First-principles data

1. rhombohedral GaIn₃Te₂Se₂ [R3m, no. 160], under +1.5% shear between [11̄00] and [112̄0]: r2SCAN+rVV10 theoretical band-gap energy 0.27 eV
2. tetragonal KScF₄ [P4/mmm, no. 123]: PBEsol theoretical band-gap energy 5.11 eV
3. zinc-blende BP [F4̄3m, no. 216]: GFN1-xTB (tight binding) theoretical band-gap energy 2.08 eV; vs measured: band gap = 2.0 eV (adamantine, 300 K)
4. BaAgP [P63/mmc]: r2SCAN theoretical band-gap energy 0.41 eV
5. triclinic TeSe₃O [P1, no. 1], +2% (010) biaxial strain: HSE06 theoretical band-gap energy 2.10 eV
6. orthorhombic Zn₃CdS₄ [Amm2, no. 38], ε_biax = +1.6% in the (001) plane, all other strains zero: B3LYP theoretical band-gap energy 3.00 eV; vs measured: Cd0.25Zn0.75S (alloy, P63mc): band gap = 3.2 eV (film, optical absorption)
7. tetragonal Zn₂TiSi [P4/mmm, no. 123], +2% (001) biaxial strain: HSEsol theoretical band-gap energy 0.00 eV
8. tetragonal Fe₂Pb₂OS₂F₂ [I4/mmm, no. 139], under 2 GPa pressure: AM05 theoretical band-gap energy 0.00 eV
9. monoclinic Be₂Rb₂BrCl₅ [Cm, no. 8]: DD-RSH-CAM theoretical band-gap energy 8.52 eV
10. cubic GaYF₆ [Fm3̄m, no. 225]: HSE06 theoretical band-gap energy 8.97 eV
11. hexagonal SiC [P6̄m2, no. 187], under 4 GPa pressure: GFN1-xTB (tight binding) theoretical band-gap energy 1.73 eV; vs measured: SiC (α, P63mc) at ambient pressure: band gap = 2.99 eV (300 K)
12. full-Heusler AlRu₂Ti: HSE06 theoretical band-gap energy 0.00 eV
13. orthorhombic Ru₂Ti [Cmcm, no. 63]: PBEsol theoretical band-gap energy 0.00 eV
14. orthorhombic AgCNS [Pnnm, no. 58]: EV93 theoretical band-gap energy 2.74 eV; vs measured: AgCNS (C2/c): band gap = 3.4 eV (powder, nanostructure, diffuse reflectance)
15. tetragonal PbSr₃Se₄ [P4/mmm, no. 123]: HSE06 theoretical band-gap energy 1.76 eV
16. hexagonal Al₂Co [P6̄2m, no. 189]: HSE06 theoretical band-gap energy 0.00 eV
17. hexagonal LaAuO₂ [P6₃/mmc, no. 194]: WC (remark: doubtful: the gap is so narrow that the bands may be crossed or inverted) theoretical band-gap energy 0.06 eV
18. tetragonal CaBa₃S₄ [P4/mmm, no. 123], at the lattice parameters of Ba₃CaSe₄: DD-RSH-CAM theoretical band-gap energy 4.03 eV
19. tetragonal MgCa₂NSb [P4/mmm, no. 123]: MS1 theoretical band-gap energy 0.00 eV
20. α-CdSO₄ [Pmn2₁, no. 31]: HSE06 theoretical band-gap energy 5.24 eV
21. Sc2InAl2N5 [C2/m]: DD-r2SCANH theoretical band-gap energy 3.23 eV
22. tetragonal Au₂Cs₃I [P4/mmm, no. 123]: r2SCAN theoretical band-gap energy 2.02 eV
23. scheelite WCaO₄, -3% [001] uniaxial strain: DD-RSH-CAM theoretical band-gap energy 7.43 eV
24. monoclinic Cd₃N₂ [C2/m, no. 12]: r2SCAN theoretical band-gap energy 0.00 eV
25. tetragonal MoNb₂ [P4/mmm, no. 123]: HSE03 theoretical band-gap energy 0.00 eV
26. L12 Al₃Zr [Pm3̄m, no. 221], under 12 GPa pressure: r2SCAN theoretical band-gap energy 0.00 eV; vs measured: Al3Zr (tetragonal, I4/mmm) at ambient pressure: band gap = 0 eV (a metal, no gap)
27. tetragonal Zn₂MgO₃ [I4̄m2, no. 119], ε_biax = +2% in the (001) plane, all other strains zero: RS-DDH theoretical band-gap energy 3.61 eV; vs measured: Zn2MgO3 (alloy, P63mc): band gap = 3.99 eV (film, optical transmission)
28. MgZn4SeTe4 [Imm2]: TASK theoretical band-gap energy 2.71 eV
29. AsNbO4 [Cmc21]: r2SCAN theoretical band-gap energy 2.50 eV
30. rhombohedral CIN [R3m, no. 160], under 2 GPa pressure: HSE06+D3 theoretical band-gap energy 5.43 eV
31. cubic ZrAg₃LiSe₄ [P4̄3m, no. 215]: LDA+U theoretical band-gap energy 1.19 eV
32. HfS2 [R-3m], at 1.5 GPa: LDA theoretical band-gap energy 0.29 eV; vs measured: HfS2 (phase not stated) at ambient pressure: band gap = 1.96 eV (single crystal, 298 K, indirect, E perpendicular to c, optical transmission)